{"formula": "Ca3In2As4", "sg": "Pnnm, #58", "case": "(010) in-plane biaxial strain of -1.5%", "xc": "HSEsol", "computed band gap [eV]": 0.9}
{"formula": "MgGa2GeN4", "sg": "I-4, #82", "case": "(110) in-plane biaxial strain of +3%, no out-of-plane cell relaxation", "xc": "PBE0@PBE", "computed band gap [eV]": 3.3}
{"formula": "Sr3As4", "sg": "Fdd2, #43", "xc": "HSE06@PBE", "computed band gap [eV]": 1.2}
{"formula": "TaNb3Bi4", "sg": "Pmm2, #25", "case": "at 6 gigapascals", "xc": "MS2", "computed band gap [eV]": 0.0}
{"formula": "monoclinic barium bismuth oxide", "sg": "C2/m, #12", "case": "uniaxial strain ∥ [010]: +1%, transverse dimensions constant", "xc": "GGA-PBE", "remark": "doubtful: the gap is so narrow that the bands may be crossed or inverted", "computed band gap [eV]": 0.1}
{"formula": "Pb3Zr2TiO9", "sg": "Amm2", "case": "-4.5% biaxial strain in the (100) plane, other dimensions held", "xc": "r2SCAN0", "remark": "doubtful: the step to a band edge, which was taken from another method's bands, may not hold here", "computed band gap [eV]": 5.0}
{"formula": "YF3", "sg": "Fm-3m", "xc": "HSE06@PBE", "computed band gap [eV]": 8.3}
{"formula": "InP (indium(III) phosphide)", "xc": "HSE06", "computed band gap [eV]": 1.0, "experiment": "band gap = 1.3 eV (300 K)"}
{"formula": "Sc4AlN5", "sg": "C2/m, #12", "case": "(010) in-plane biaxial strain of +1.5%", "xc": "GGA-PBE", "computed band gap [eV]": 0.3}
{"formula": "InB2N3", "sg": "Cm", "xc": "GGA-PBEsol", "computed band gap [eV]": 2.3}
{"formula": "W3MoTe8", "sg": "P-6m2, #187", "case": "(0001) in-plane biaxial strain of +3%, no out-of-plane cell relaxation", "xc": "HSE06@PBE", "computed band gap [eV]": 1.0}
{"formula": "Cd2SiO4 (cadmium orthosilicate)", "sg": "I4/mmm, #139", "xc": "HSE06@PBE", "computed band gap [eV]": 1.9}
{"formula": "wurtzite MgS", "sg": "P63mc", "xc": "HSE06@PBE", "computed band gap [eV]": 4.4}
{"formula": "SrZrTe6", "case": "sheet, +2.4% biaxial strain in its plane", "xc": "GGA-PBE", "computed band gap [eV]": 0.0}
{"formula": "anatase hafnium dioxide", "sg": "I4_1/amd, #141", "case": "(001) in-plane biaxial strain of -0.5%", "xc": "LDA", "computed band gap [eV]": 4.5, "experiment": "unstrained HfO2 (phase not stated): band gap = 5.9 eV"}
{"formula": "PdNiGe2", "sg": "Pmc2_1, #26", "case": "uniaxial strain ∥ [010]: -2.25%, transverse dimensions constant", "xc": "GGA-PBEsol", "computed band gap [eV]": 0.0}
{"formula": "LaHO2", "sg": "P2_1/m, #11", "case": "(001) in-plane biaxial strain of -4.5%", "xc": "GGA-PBE", "computed band gap [eV]": 4.1}
{"formula": "SiSe2 (silicon(IV) selenide)", "sg": "P3_121, #152", "case": "(0001) in-plane biaxial strain of -1%", "xc": "PBE0", "computed band gap [eV]": 3.0, "experiment": "unstrained SiSe2 (phase not stated): band gap = 2.4 eV"}
{"formula": "MnAg2Sn", "sg": "Fm-3m, #225", "case": "cell parameters taken from MnRh2Sn", "xc": "GGA-PBEsol", "computed band gap [eV]": 0.0}
{"formula": "HfNbSn2S8", "sg": "Cm, #8", "case": "(100) in-plane biaxial strain of +1%", "xc": "vdW-DF-cx", "computed band gap [eV]": 0.0}
{"formula": "Sn3N4 (tin(IV) nitride)", "sg": "I-43d, #220", "xc": "HSE06@PBE", "computed band gap [eV]": 0.6, "experiment": "Sn3N4 (Fd-3m): band gap = 1.6 eV (powder, soft X-ray absorption and emission spectroscopy)"}
{"formula": "SnGe3", "sg": "P3m1", "case": "+1.2% uniaxial strain along [0001]", "xc": "HSEsol", "remark": "doubtful: the step to a band edge, which was taken from another method's bands, may not hold here", "computed band gap [eV]": 0.0}
{"formula": "Ag2PdSn", "sg": "P4/nmm", "case": "on the lattice of Ag2NiSn", "xc": "GGA-PBE", "computed band gap [eV]": 0.0}
{"formula": "Ga2AlAs3", "sg": "I-4m2", "xc": "GW (G0W0@PBEsol)", "computed band gap [eV]": 1.7}
{"formula": "MnC2O6", "sg": "P21/c", "case": "+1.2% biaxial strain in the (001) plane", "xc": "PBE+D3(BJ)", "computed band gap [eV]": 1.7}
{"formula": "SnGe3Se4", "sg": "C2/m", "xc": "SCAN", "computed band gap [eV]": 0.0}
{"formula": "In2TeSe", "sg": "Cm, #8", "case": "[001]–[010] shear strain: +3.38%", "xc": "LDA (VWN)", "remark": "doubtful: the gap is so narrow that the bands may be crossed or inverted", "computed band gap [eV]": 0.1}
{"formula": "SrZrO3", "sg": "Pm-3m", "case": "on the lattice of BaZrO3", "xc": "GGA-PBE", "computed band gap [eV]": 3.2}
{"formula": "MgBiVO5", "sg": "P21/c", "case": "+2.4% biaxial strain in the (001) plane, other dimensions held", "xc": "LDA", "computed band gap [eV]": 3.0}
{"formula": "spinel trizirconium tetranitride", "xc": "WC", "computed band gap [eV]": 0.5, "experiment": "Zr3N4 (cubic Th3P4 type, I-43d): band gap = 1.6 eV (direct; spectroscopy combined with theory, soft X-ray spectroscopy)"}
{"formula": "InAl2F9", "sg": "P4/mmm, #123", "xc": "HSE06", "computed band gap [eV]": 7.0}
{"formula": "InGaAl2N4", "sg": "P-42m", "case": "-0.5% biaxial strain in the (001) plane", "xc": "PBE0", "computed band gap [eV]": 3.9}